{"formula": "rhombohedral cadmium indium gallium oxide Cd2InGa3O8", "sg": "R-3m, no. 166", "xc": "DSH", "theoretical smallest direct gap [eV]": 4.167}
{"formula": "monoclinic zirconium cobalt germanide Zr2CoGe", "sg": "P21/m, no. 11", "xc": "r2SCAN meta-GGA", "cell volume per atom [Å³ per atom]": 18}
{"formula": "SrTaNO2", "sg": "P4mm", "case": "on the lattice of BaTaNO2", "xc": "DD-r2SCANH", "theoretical bandgap energy [eV]": 3.3, "observed": "unstrained SrTaNO2 (perovskite, I4/mcm): band gap 2.2 eV"}
{"formula": "rhombohedral chromium boride CrB3", "sg": "R-3m, no. 166", "xc": "HSE03", "remark": "doubtful: the average over energy may be far from the value at the Fermi level itself, and can even change the other way", "average DOS within approximately ±0.2 eV of the Fermi level [states/eV per atom]": 0.082}
{"formula": "tetragonal Ti-Mo compound Ti5Mo3", "sg": "P4/mmm, no. 123", "xc": "r2SCAN+SOC", "average DOS within approximately ±0.2 eV of the Fermi level [states/eV per atom]": 1.498}
{"formula": "rhombohedral AlZnAsS", "sg": "R3m, no. 160", "case": "-2.4% biaxial strain in the (0001) plane", "xc": "PBEsol+D3(BJ)", "elastic strain energy [meV atom⁻¹]": 12.64, "average in-plane normal stress (+ tensile, − compressive) [GPa]": -4.093}
{"formula": "orthorhombic Ge2Sn5C", "sg": "Pmm2, no. 25", "xc": "HSE06 hybrid DFT", "lowest Γ-point phonon frequency excluding acoustic modes (imaginary reported as negative) [1/cm]": -52.39}
{"formula": "bcc calcium", "xc": "PET-OMAD-S (machine-learned potential)", "cell volume per atom [Å³ per atom]": 40, "observed": "Ca (Fm-3m): volume 43.93 Å³/atom (298 K, diffraction)"}